compound & symmetry & case & lab value & method & remark & result \\
\hline
hexagonal MgCo$_6$P$_4$ & P$\bar{6}$m2 & uniaxial [0001] strain of -1% & unstrained MgCo6P4 (P-6m2): a = 6.609, c = 3.38 Å (X-ray diffraction) & r2SCAN meta-GGA & - & lattice parameter along the a axis 6.520 Å; cell parameter along the c axis 3.303 Å; density 6.852 g/cm3; ⟨d$_{NN}$⟩ 2.256 Å; smallest first-neighbour distance of magnesium 2.673 Å; distance from magnesium to the furthest atom in its first coordination sphere 2.789 Å \\
orthorhombic gold dioxide (AuO$_2$) & Cmcm & - & - & SevenNet-l3i5 (machine-learned potential) & doubtful: it includes the strain energy of another functional's geometry & E$_f$ 0.21 eV/atom \\
InGaSe2 & - & sheet & - & HSE06+D3(BJ) & doubtful & CBM depth below vacuum 3.77 eV \\
ScBiSe$_2$Te & - & 2D sheet & - & DFT (PBEsol) & - & wavenumber of the lowest-lying optical phonon at the Brillouin zone centre (negative if imaginary) 45.12 cm-1 \\
TaAl & P4/mmm & +2% uniaxial strain along [001], other dimensions held & - & PET-OMat-S (machine-learned potential) & - & wavenumber of the lowest-lying optical phonon at the Brillouin zone centre (negative if imaginary) 197.1 cm-1 \\
RhCu3Al8 & C2 & - & - & DFT (PBE) & - & lattice parameter along the a axis 7.707 Å; b lattice parameter 6.077 Å; cell parameter along the c axis 7.942 Å; density 4.660 g/cm3; ⟨d$_{NN}$⟩ 2.516 Å; conventional unit cell angle β 102.6 ° \\
CsNaHI & P4mm & - & - & WC & without LO-TO splitting & highest optical phonon frequency at Γ 767 cm-1 \\
monoclinic WPtS$_4$ & P2/m & - & - & PBE+D3(BJ) & - & density 7.677 g/cm3; ⟨d$_{NN}$⟩ 2.402 Å; lattice parameter along the a axis 5.198 Å; b lattice parameter 3.392 Å; cell parameter along the c axis 6.224 Å; conventional unit cell angle β 91.69 ° \\
tetragonal MgVOs$_2$C$_4$ & P4mm & - & - & DFT (PBE) & - & E$_f$ 0.59 eV/atom \\
2H-SnS2 & P-3m1 & - & a = 3.64 Å (hP3), density 4.5 g/cm³ (hexagonal) & PBE+D3(BJ) & - & lattice parameter along the a axis 3.667 Å; cell parameter along the c axis 5.799 Å; density 4.495 g/cm3; ⟨d$_{NN}$⟩ 2.582 Å; smallest first-neighbour distance of tin 2.582 Å; distance from tin to the furthest atom in its first coordination sphere 2.582 Å \\
Cu2AuGa & Fm-3m & - & - & DFT (PBEsol) & - & E$_f$ -0.09 eV/atom \\
rhombohedral Ba$_2$OS & R$\bar{3}$m & (0001)-plane biaxial strain: +2%, cell clamped out of plane & - & PBE+D3(BJ) & - & total energy per atom referenced to zero strain 7.960 meV/atom; average of the two in-plane principal stresses (tension taken as positive) 2.262 GPa \\
monoclinic HfWN$_2$ & Cm & - & - & PET-OMAD-S (machine-learned potential) & - & bulk modulus B 289 GPa \\
rhombohedral Sb & R-3m & -2% uniaxial strain along [11-20] & unstrained Sb (A7 (Sb-I), R-3m): highest zone-centre phonon 149.8 cm⁻¹ (300 K, Raman spectroscopy) & DFT (PBE) & without LO-TO splitting & highest optical phonon frequency at Γ 153 cm-1 \\
hexagonal Ca$_6$AgIn & P$\bar{6}$m2 & - & - & DFT (PBEsol) & - & density 3.079 g/cm3; ⟨d$_{NN}$⟩ 3.442 Å; lattice parameter along the a axis 7.163 Å; cell parameter along the c axis 5.621 Å; ⟨d⟩ from the Ca site to its 12 NNs 3.544 Å \\
tetragonal Rb$_2$Sn$_2$O$_5$ & P4/mmm & +2.4% strain along [100], no Poisson relaxation & - & DFT (PBEsol) & doubtful & electronic DOS in a window of about ±0.2 eV centered on the Fermi energy 0.144 states/eV per atom \\